Simulation summary

At the PET-MAD-S 1.6 (machine-learned potential) level, H₆IrK₂Na [Fm-3m, cubic] ((110) plane strained biaxially by -1.6%) shows a strain energy per atom of 1.472 meV/atom and a mean in-plane normal stress in the tension-positive convention of -1.161 GPa.
At the HSE06 level, BaRhAsO6 [P312] (on the lattice of BaRhSbO6) shows a magnetic moment of 0.2 μ_B/atom.
At the r2SCAN level, AlMo₂Rh [Pmmm, orthorhombic] shows an electronic density of states near the Fermi level (within about 0.2 eV) of 0.538 states/eV per atom, an average v_F of 4.605 10⁵ m/s, a Drude plasma energy ħω_p averaged over directions of 5.223 eV and a direction-averaged ρλ of 10.42 10⁻¹⁶ Ω m².
At the r2SCAN level, N₂OZr₂ [I4/mmm, tetragonal] (remark: doubtful) shows a hole conductivity effective mass (directional harmonic mean) of 0.751 m_e.
At the MACE-MPA-0 (machine-learned potential) level, Al₂Cu₃Ni₂ [C2/m, monoclinic] shows a θ_D from elastic constants of 396.2 K.
According to PBEsol, BeGeOs [I4mm, tetragonal] has a static relative permittivity of 39.
According to TPSS, GaIn₂Zr [I4/mmm, tetragonal] (under 1 GPa) has an average volume per atom of 20 Å³/atom.
At the r2SCAN+SOC level, PdPt₅ [Cmmm, orthorhombic] (remark: doubtful: it includes the strain energy of another functional's geometry) shows an E_form of 0.0 eV/atom.
According to r2SCAN, Ge₂MgPtSr [I-4m2, tetragonal] (+2.25% biaxial strain parallel to (001), zero out-of-plane strain) has a min. optical phonon freq. at Γ (imag. as negative) of 59.78 cm⁻¹.
Measurements on MgSb2O6 (bystromite (tetragonal), P42/mnm) find a formation enthalpy of -1743 kJ/mol (powder, 298.15 K, high-temperature oxide melt solution calorimetry). At the optB88-vdW level, MgSb2O6 [C2/m] shows an E_form of -1.8 eV/atom.
At the r2SCAN level, AlAs₄BIn₂ [Amm2, orthorhombic] (+2.25% biaxial strain parallel to (001), zero out-of-plane strain) shows a min. optical phonon freq. at Γ (imag. as negative) of 51.27 cm⁻¹.
According to r2SCAN+D3(BJ), Br₂HK [R-3m, rhombohedral] has a static relative permittivity of 7.
According to r2SCAN+rVV10, Cu₂HgO₂Se₂Sr₂ [I4/mmm, tetragonal] has an E_form of -1.3 eV/atom.
At the r2SCAN level, Cs₄Li₂Na₂Se₃Te [Fmm2, orthorhombic] (under 4.5 GPa) shows a min. optical phonon freq. at Γ (imag. as negative) of 51.57 cm⁻¹.
At the r2SCAN level, CaO₄Rb₂Th [P2/m, monoclinic] (+3.6% biaxial strain parallel to (010), zero out-of-plane strain) shows a min. optical phonon freq. at Γ (imag. as negative) of 31.52 cm⁻¹, a ⟨ε_∞⟩ of 3.275 and a directionally averaged long-wavelength refractive index of 1.810.
According to PET-MAD-S 1.6+D3(BJ) (machine-learned potential), C₂GeN₄ [Pn-3m, cubic] has an E_form of 0.2 eV/atom.
When MgO6Ta2 (P42/mnm) is measured, the band gap is 4.28 eV (absorption edge in optical transmission). At the DD-r2SCANH level, MgO₆Ta₂ [C2/m, monoclinic] shows a computed band gap E_g of 7.3 eV.
According to PBEsol+D3(BJ), CuIn [C2/m, monoclinic] has an average volume per atom of 17 Å³/atom.
According to r2SCAN, As₄Ga₅In₂P₃ [R3m, rhombohedral] has a computed band gap E_g of 1.0 eV.
According to PBEsol0, AuPSr₂ [R3m, rhombohedral] has a computed band gap E_g of 1.5 eV.
As measured, MoP (P-6m2) has a volume of 14.35 Å³/atom (diffraction). According to PET-OMat-S (machine-learned potential), MoP [P-6m2, hexagonal] has an average volume per atom of 14 Å³/atom.
According to PBEsol, HgMgS₂SeZn [Pm, monoclinic] has an electron band mass of 0.08 m_e.
According to r2SCAN, CaO₆SnTi₂ [Amm2, orthorhombic] has a computed band gap E_g of 1.9 eV.
At the r2SCAN level, SrAlSnH [P3m1] shows a lattice constant a of 4.494 Å, a cell length c of 5.126 Å, a volumetric mass density of 4.340 g/cm^3 and an average nearest-neighbor distance of 2.187 Å.